Calculated properties

crystal & symmetry & system & functional & remark & result & experiment \\
\hline
Ag1 Li2 Sb1 & F-43m, cubic & - & DFT-r2SCAN & - & density 5.586 g/cc; average nearest-neighbor distance 2.865 Å; lattice parameter along the a axis 6.615 Å; mean interatomic distance between antimony and its 8 nearest neighbouring atoms 2.865 Å & a = 6.583 Å (diffraction) \\
ordered Ta0.25Nb0.75C & Pmm2, orthorhombic & - & MACE-MPA-0 (machine-learned potential) & - & atomic volume 11.3 A^3/atom & - \\
Mo1 Nb1 Si4 Ti1 V1 & Pmm2, orthorhombic & m/n superlattice, m = 2, n = 2 & MACE-MPA-0 (machine-learned potential) & - & atomic volume 14.6 A^3/atom & - \\
ordered GaSe0.5S0.5 & - & nanosheet, bilayer, 180° twist, S above a hollow site & r²SCAN+rVV10 & doubtful & VBM depth below vacuum 5.74 eV & - \\
Co1 Ge4 Ni1 & P4/mmm, tetragonal & - & AM05 & doubtful: it includes the strain energy of another functional's geometry & formation energy from the elements -0.16 eV per atom & - \\
ordered TiPtSi0.5Ge0.5 & P-4m2, tetragonal & m/n superlattice, m = 1, n = 1 & PET-OMAD-S+D3(BJ) (machine-learned potential) & - & formation energy from the elements -0.92 eV per atom & - \\
NiRuSi4 & P4/mmm & 1 + 1 superlattice & DFT-PBE & - & atomic volume 14.5 A^3/atom & - \\
RbNaH2O2 & Pm & - & RPBE & - & formation energy from the elements -1.27 eV per atom & - \\
Ge1 S1 Se1 & - & nanosheet, 180°-twisted bilayer, S-on-Ge stacking & PBE+D3(BJ) & doubtful & E_vac − EF 5.52 eV & - \\
Se2 W1 & - & nanosheet & PBE+D3(BJ) & - & calculated direct band gap 1.679 eV & - \\
Mo1 S1 Se1 & P-6m2, hexagonal & - & GFN1-xTB (tight binding) & doubtful: it relaxed to a cell whose proportions differ from the given one's by over 8% & calculated VBM–CBM gap 0.52 eV & Mo1 S1 Se1 (P3m1): band gap 1.96 eV (film, 1 layer, 13 K, scanning tunnelling spectroscopy) \\
ordered Mo0.5W0.5B4 & Pmmm, orthorhombic & m/n superlattice, m = 1, n = 1 & DFT-PBEsol & - & mean interatomic distance between molybdenum and its 12 nearest neighbouring atoms 2.271 Å & - \\
TaSe2 & - & sheet & DFT-PBEsol & - & E_vac − EF 5.43 eV & - \\
CdHgS2 & Pmc21 & 1 + 1 superlattice & DFT-PBEsol & - & average electron effective mass 0.04 m0 & - \\
S2 W1 & P6_3/mmc, hexagonal & - & DFT (LDA) & - & atomic volume 17.1 A^3/atom & volume 17.68 Å³/atom (diffraction) \\
Co1 Fe1 Mn1 & I4mm, tetragonal & - & MEAM (force field) & - & atomic volume 11.7 A^3/atom & - \\